Simulation summary

compound  symmetry  case  functional  remark  result  experimental value
CeMo2CSi2  P4/mmm  +1.5% biaxial strain in the (110) plane, other dimensions held  r²SCAN  -  calculated band gap 0.00 eV  unstrained CeMo2CSi2 (P4/mmm): band gap = 0 eV (a metal, no gap)
NaBiZr2O6  P4mm  -  GW (G0W0 from PBE)  -  calculated band gap 3.80 eV  -
zirconium dioxide (ZrO2)  P42/nmc  biaxial ε∥ = +3%, (001) plane  HSE06  -  calculated band gap 5.07 eV  unstrained ZrO2 (tetragonal, P42/nmc): band gap = 5.8 eV
Lu4ScGaAl2O12  R3  -  GGA-PBEsol  -  average volume per atom 11.4 Å3/atom  -
scandium aluminum selenide ScAlSe3  P63/mmc  -  SevenNet-l3i5 (machine-learned potential)  without LO-TO splitting  top zone-centre optical mode 339 cm^-1  -
BiSb5Te9  -  ultrathin sheet, uniaxial ε = +1% along the shortest lattice translation  WC  -  EA 4.35 eV  -
orthorhombic nickel germanide  -  +3% shear deformation between [100] and [010]  GGA-PBEsol  -  density of states N(E) averaged over approximately EF ± 0.2 eV 0.331 states/eV per atom  -
strontium zirconium hafnium oxide Sr3ZrHf2O9  P4/mmm  biaxial ε∥ = -0.75%, (110) plane  r²SCAN  -  strain energy per atom 1.835 meV per atom; average in-plane stress (tensile positive) -2.645 GPa  -
B2 TiRh  -  -  r²SCAN+rVV10  doubtful: the cell is unstable against strain in DFT  stiffness matrix element C11 154.3 GPa; stiffness matrix element C12 236.5 GPa; stiffness matrix element C44 63.00 GPa  -
manganese selenide (MnSe)  R-3m  at 6 gigapascals  HSE06  -  total magnetic moment per atom 0.00 μ_B/atom  -
Li2ZrMoO6  R3  -  GGA-PBE  -  average volume per atom 11.0 Å3/atom  -
ZrGeO4  P4/mmm  -  GGA-PBEsol  -  average volume per atom 10.1 Å3/atom  ZrGeO4 (I41/a): volume = 10.41 Å³/atom (diffraction)
rock salt vanadium nitride  Fm-3m  -  r²SCAN  -  stiffness matrix element C44 140.8 GPa; polycrystalline Poisson's ratio ν (Hill average) 0.278; longitudinal sound velocity vl (polycrystalline) 9.563 km s⁻¹; transverse sound velocity vt of the polycrystalline aggregate 5.300 km s⁻¹; θD from the mean sound velocity 856.2 K  Debye temperature = 420 K (calorimetric); VN (Fm-3m): C44 = 133 GPa (film, line-focus acoustic microscopy), Poisson's ratio = 0.256 (film, VRH average of measured elastic constants)
calcium titanium sulfide CaTi4S8  R-3m  +2% strain along the [11-20] axis, no transverse cell relaxation  GGA-PBE  -  strain energy per atom 3.025 meV per atom; tension-positive uniaxial stress 2.417 GPa  -
Ru-Al compound RuAl2  I4/mmm  uniaxial strain ε = -1% along [100]  GGA-PBE  without LO-TO splitting  top zone-centre optical mode 440 cm^-1  -
tungsten vanadium oxide WVO4  Pmma  +1% strain along the [100] axis, no transverse cell relaxation  GGA-PBE  -  ⟨dNN⟩ 1.875 Å; d_min(W–first shell) 1.887 Å; longest W–neighbour distance in the first coordination sphere 1.993 Å  -
AgCrP2Se6  -  ultrathin sheet, uniaxially strained in-plane by +1.2%, normal to a shortest lattice vector  LDA  -  EA 4.64 eV  -
cobalt copper telluride CoCuTe4  P21/c  -  GGA-PBEsol  -  d_min(Cu–first shell) 2.642 Å; longest Cu–neighbour distance in the first coordination sphere 2.777 Å  -
cadmium indium selenide (CdIn2Se4)  P-42m  biaxial ε∥ = +1%, (001) plane  MACE-MPA-0 (machine-learned potential)  -  strain energy per atom 0.761 meV per atom; average in-plane stress (tensile positive) 0.395 GPa  -
copper chromium oxide CuCr2O3  C2/m  -  LDA  -  largest atomic spin magnetic moment 2.857 Bohr magnetons  -
AlBN2  P-4m2  biaxial ε∥ = -1%, (100) plane  PET-OMAD-S+D3(BJ) (machine-learned potential)  -  strain energy per atom 3.200 meV per atom; average in-plane stress (tensile positive) -6.677 GPa  -
scandium indium aluminum oxide ScIn2AlO6  Cm  biaxial ε∥ = +2%, (010) plane  LDA  -  average volume per atom 11.7 Å3/atom  -
niobium tungsten selenide NbWSe4  P-3m1  -  PBE+D3(BJ)  -  average volume per atom 20.5 Å3/atom  -
CrSb2  Fdd2  -  LDA  -  calculated band gap 0.00 eV  CrSb2 (marcasite, Pnnm): band gap = 0.07 eV